First-principles data

Sc3Rh2Pt (P4/mmm) was studied in DFT (LDA), where its mean atomic volume equals 16.2 A^3/atom.
Zn2PtSn (Cmc2_1) was studied in DFT-r2SCAN, where its mean atomic volume equals 18.0 A^3/atom.
NbMo2SiN2 (P4mm) was studied in TM, where its mean atomic volume equals 12.1 A^3/atom.
BaSrCu2S2F2 (P4mm) was studied in DFT-PBEsol, where its mean atomic volume equals 17.3 A^3/atom.
Within DFT-r2SCAN, In2BiS (P4/mmm) is found to have a mean atomic volume of 26.8 A^3/atom.
Within PET-OMat-S (machine-learned potential), Sr2FeIr4Ge3 (P-4m2) is found to have a mean atomic volume of 18.9 A^3/atom.
Zr2TiCo2Si3 (Cmc2_1) was studied in HISS, where its mean atomic volume equals 14.5 A^3/atom.
ZrTiMn2Co2 (C222_1) was studied in DFT-PBEsol, where its mean atomic volume equals 12.9 A^3/atom.
Within optPBE-vdW, Ti6NbAl5 (Cmmm) is found to have a mean atomic volume of 16.5 A^3/atom.
C3H6N8 (P-1) (at 0.5 GPa) was studied in r²SCAN+rVV10, where its mean atomic volume equals 8.1 A^3/atom. In the lab, C3H6N8 (P-1) at ambient pressure shows a volume of 8.57 Å³/atom (150 K, diffraction).
Within DFT-PBEsol, Pd2MnGa (Fm-3m) (at 5 GPa) is found to have a mean atomic volume of 13.8 A^3/atom.
Within PET-OMat-S (machine-learned potential), K2PtCl6-type Rb2MoBr6 is found to have a mean atomic volume of 35.0 A^3/atom.
Within DFT-PBEsol, Hf2Mn2N (Cmmm) is found to have a mean atomic volume of 13.6 A^3/atom.
In2Al2P3Sb (R3m) (biaxially strained by -1% in the (11-20) plane) was studied in DFT-r2SCAN, where its mean atomic volume equals 24.7 A^3/atom.
Ca3SnF2 (Cmcm) (at a pressure of 1.5 GPa) was studied in DFT-r2SCAN, where its mean atomic volume equals 22.3 A^3/atom.
Within DFT-PBEsol, SrIr2P2 (I4/mmm) (uniaxially strained by +3% along [110]) is found to have a mean atomic volume of 18.4 A^3/atom.